formula & symmetry & case & theory & remark & result & lab value \\
\hline
Si2N2O & Cmc21 & -2% biaxial strain in the (001) plane & DFT (PBE) & - & average volume per atom 12 Å3/atom & unstrained Si2N2O (Cmc21): volume = 11.81 Å³/atom (diffraction) \\
InLaN$_{6}$Sc$_{4}$ & C2/m, no. 12 & - & PET-OMAD-S (machine-learned potential) & without LO-TO splitting & highest Γ-point phonon frequency 604 cm^-1 & - \\